Computed values

We ran revTPSS on CuAu-I-type Ga2SbAs ((100) in-plane biaxial strain of +2.25%) (remark: without LO-TO splitting) and found that its top zone-centre optical mode is 229 cm^-1.

We ran DFT (PBE) on AgCo7O8 (R-3m) and found that its magnetization M is 0.02 μ_B/atom.

We ran TPSS on HTT lanthanum copper oxide ((001) in-plane biaxial strain of +3%) and found that its E_strained − E_unstrained is 16.80 meV atom⁻¹ and its average in-plane stress (σxx + σyy)/2 (tensile > 0) is 6.595 GPa.

We ran r2SCAN meta-GGA on TaSiC2 (P63mc) and found that its mean atomic volume is 12.3 Å3/atom.

When a 2D form of molybdenum(IV) telluride is calculated with RPBE (remark: without LO-TO splitting), the top zone-centre optical mode is 268 cm^-1.

When CdZn2S2Se (P3m1) ((0001) in-plane biaxial strain of +2.4%, no out-of-plane cell relaxation) is calculated with PBE+D3(BJ), the me* is 0.13 mₑ.

When Sn4C9Si3 (P3m1) is calculated with r2SCAN meta-GGA, the mean atomic volume is 13.2 Å3/atom.

We ran DFT (PBEsol) on Ta2PSbS2 (Cm) (sheared by +2.25% between the [010] and [100] axes) and found that its DOS within ~0.2 eV of EF is 0.341 states/eV per atom.

When Ge5SnN8 (Pm) is calculated with DFT (PBE), the Voigt–Reuss–Hill shear modulus is 64.59 GPa and the polycrystalline Young's modulus (Hill) is 168.4 GPa.

When PbZnSeTe (R3m) is calculated with MACE-MPA-0 (machine-learned potential), the wavenumber of the lowest-lying optical phonon at the Brillouin zone centre (negative if imaginary) is 17.81 cm^-1.

We ran MACE-MPA-0 (machine-learned potential) on MnFePdNi5 (P4/mmm) and found that its Voigt–Reuss–Hill shear modulus is 93.17 GPa, its polycrystalline Young's modulus (Hill) is 238.6 GPa, its elastic stiffness coefficient c11 is 260.4 GPa, its elastic stiffness coefficient c12 is 136.3 GPa, its elastic stiffness coefficient c13 is 141.1 GPa and its elastic stiffness coefficient c33 is 271.0 GPa.

We ran PBE+D3(BJ) on 1T-hafnium(IV) selenide ((0001) in-plane biaxial strain of -4.5%, no out-of-plane cell relaxation) and found that its E_strained − E_unstrained is 47.86 meV atom⁻¹ and its average in-plane stress (σxx + σyy)/2 (tensile > 0) is -7.211 GPa.

We ran DFT (PBE) on MnFeCo2 (I-4m2) (keeping the MnFePt2 lattice) and found that its DOS within ~0.2 eV of EF is 1.564 states/eV per atom, its average Fermi velocity is 1.633 10⁵ m/s, its spin polarization around the Fermi energy is -26.45 % and its maximum local spin moment is 3.371 Bohr magnetons.

We ran HSE06+D3(BJ) on scandium orthotantalate (Pnc2) (ε_[001] = -1.6%, uniaxial) and found that its calculated minimum direct energy gap is 5.234 eV.

When Li16Nb2N8O (R-3) (+1.6% biaxial strain in the (0001) plane, other dimensions held) is calculated with DFT (PBE), the E_strained − E_unstrained is 2.586 meV atom⁻¹ and the average in-plane stress (σxx + σyy)/2 (tensile > 0) is 2.971 GPa.

When CuPt-ordered InGaP2 (R3m) (+1% uniaxial strain along [0001]) is calculated with GFN1-xTB (tight binding) (remark: without LO-TO splitting), the top zone-centre optical mode is 341 cm^-1. Experiment gives unstrained InGaP2 (alloy, F-43m) a highest zone-centre phonon of 372 cm⁻¹ (infrared transmission).